When tetragonal Ge3Sn [P-4m2, tetragonal] is calculated with PET-OMAD-S (machine-learned potential), the bulk modulus is 55 GPa. When rock-salt indium antimonide [Fm-3m, cubic] is calculated with PBEsol (remark: without LO-TO splitting), the highest zone-center phonon is 108 cm⁻¹. In the lab, InSb (F-43m) shows a highest zone-centre phonon of 184.8 cm⁻¹. We ran PET-OMAD-S (machine-learned potential) on NiAs-type PtSn [P6_3/mmc, hexagonal] (at 2 GPa) and found that its elastic constant C44 is 62.74 GPa, its Poisson's ratio (Hill average) is 0.353, its longitudinal speed of sound in a polycrystal is 3.963 km/s, its transverse speed of sound in a polycrystal is 1.890 km/s and its elastic Debye temperature is 234.3 K. We ran PET-OMAD-S (machine-learned potential) on Ti3InGe [Pm-3m] and found that its bulk modulus is 96 GPa. When tetragonal YCo2Si2 [I4/mmm, tetragonal] is calculated with LDA, the density of states within about 0.2 eV of the Fermi level is 0.570 states/eV per atom. We ran SevenNet-0 (machine-learned potential) on tetragonal NbRu2Al [P4/mmm, tetragonal] and found that its formation energy is -0.55 eV per atom. We ran PBEsol on RuOs3Si4 [Im-3m] and found that its bulk modulus is 307 GPa. When A15 trivanadium silicide is calculated with PET-OMAD-S (machine-learned potential), the shear modulus (Hill average) is 86.05 GPa, the Young's modulus (Hill average) is 224.1 GPa, the elastic constant C11 is 315.2 GPa, the elastic constant C12 is 125.1 GPa, the elastic constant C44 is 80.53 GPa and the Poisson's ratio (Hill average) is 0.302. Measurements on it find a Young's modulus of 213 GPa (ultrasonic), a C11 of 287.3 GPa (A15, single crystal, 298 K), a C12 of 120.9 GPa (A15, single crystal, 298 K), a C44 of 76.6 GPa (4.2 K) and a Poisson's ratio of 0.298. We ran PBEsol on cubic SrHg [Pm-3m, cubic] and found that its Poisson's ratio (Hill average) is 0.283, its longitudinal speed of sound in a polycrystal is 2.668 km/s, its transverse speed of sound in a polycrystal is 1.469 km/s and its elastic Debye temperature is 156.5 K. We ran PBEsol on trigonal AgCuGe2 [P-3m1, trigonal] and found that its bulk modulus is 94 GPa. When hexagonal TaVN2 [P-6m2, hexagonal] is calculated with PBEsol, the bulk modulus is 347 GPa. When cubic KNa3Cl4 [Pm-3m, cubic] is calculated with PBE, the volume is 25.8 Å³ per atom. We ran PBEsol on tetragonal TaMo3 [P4/mmm, tetragonal] (on the lattice of WMo3) (remark: doubtful) and found that its density of states within about 0.2 eV of the Fermi level is 0.509 states/eV per atom. When B2 ZrRu is calculated with PBE (remark: without LO-TO splitting), the highest zone-center phonon is 184 cm⁻¹. We ran rSCAN on tetragonal thallium indium diselenide [I4/mcm, tetragonal] and found that its computed band gap is 0.79 eV. As measured, TlInSe2 (I4/mcm) has a band gap of 1.1 eV. We ran PBEsol on rhombohedral WSiC2 [R3m, rhombohedral] and found that its formation energy is 0.30 eV per atom. We ran PBEsol on Nb2TaCN2 [P3m1] and found that its elastic constant C33 is 825.7 GPa, its elastic constant C44 is 183.6 GPa, its Drude plasma energy (mean over directions) is 3.857 eV, its Drude plasma energy (in the basal plane) is 4.479 eV, its Drude plasma energy (along c) is 2.125 eV and its resistivity times mean free path, ρλ (mean over directions) is 14.16 10⁻¹⁶ Ω m². When B4 zinc oxide (at 2.5 GPa) is calculated with PBE, the volume is 12.2 Å³ per atom. When ZnO (P63mc) at ambient pressure is measured, the volume is 11.90 Å³/atom (298 K, diffraction). We ran PBEsol on NaCl-type tin selenide and found that its shear modulus (Hill average) is 30.77 GPa, its Young's modulus (Hill average) is 78.08 GPa, its elastic constant C11 is 147.3 GPa, its elastic constant C12 is 10.71 GPa, its elastic constant C44 is 16.85 GPa and its Poisson's ratio (Hill average) is 0.269. Experimentally, SnSe (α, Pnma) has a shear modulus of 16 GPa, a Young's modulus of 39 GPa and a Poisson's ratio of 0.22. When GaAl2P3 [I-4m2] is calculated with PBEsol (remark: without LO-TO splitting), the highest zone-center phonon is 448 cm⁻¹. We ran LDA on trigonal YAlN2 [P3m1, trigonal] (remark: without LO-TO splitting) and found that its highest zone-center phonon is 721 cm⁻¹. We ran r2SCAN on Ga2AlAs3 [I-4m2] and found that its volume is 22.8 Å³ per atom. We ran PBE+D3(BJ) on CdCl2-type cadmium bromide (at 1 GPa) and found that its volume is 27.8 Å³ per atom. We ran PBEsol on RuO2 [P42/mnm] (+1% biaxial strain in the (001) plane) and found that its strain normal to the (001) plane is -0.744 %.